Computed values

When LiMnO2 (Pmmn) is measured, the ordered moment is 3.69 μB (for Mn, at 11 K, by neutron diffraction, on a powder). Within r2SCANh, LiMnO2 (space group P2_1/c, No. 14) is found to have a maximum local magnetic moment of 3.32 μ_B, a Js of 0.00 T and an E(lowest non-FM order) − E(FM) of -28 meV per magnetic atom.
Within BEEF-vdW, Mg2IrO4 (space group Imma, No. 74) (compare: mixture) is found to have a BEEF-vdW formation energy of -1.847 eV/atom, a formation energy uncertainty from the BEEF-vdW ensemble of 0.323 eV/atom, a spread in the energy relative to the mixture of competing phases of 21 meV per atom and a fraction of the ensemble in which it is lower in energy than the mixture of competing phases of 1 %.
Within r2SCAN+U, MnFeO3 (space group Ibca) (remark: the magnetic order is undecided) is found to have a net spin moment of 0.00 μB/atom.
Within r²SCAN, CuGe3 (space group Cmmm) is found to have a net spin moment of 0.00 μB/atom.
SrCaCl4F16 (space group P422, No. 89) was studied in r2SCAN+rVV10, where its mass per unit volume equals 2.75 g/cc, its energy relative to competing phases equals 42 meV per atom and its cohesive energy of the solid equals 2.73 eV/atom.
AgBiRuO4 (space group Pmna, No. 53) was studied in r2SCAN+rVV10, where its volume equals 14.4 A^3/atom.
Cr6GaGe (space group Pm-3) was studied in r²SCAN, where its maximum local magnetic moment equals 2.28 μ_B, its Js equals 0.00 T, its absolute value of the spin polarization at EF equals 0.00 % and its E(lowest non-FM order) − E(FM) equals -111 meV per magnetic atom.
Na4Mg4Pb3 (space group I-4m2, No. 119) was studied in r²SCAN, where its volume equals 25.9 A^3/atom.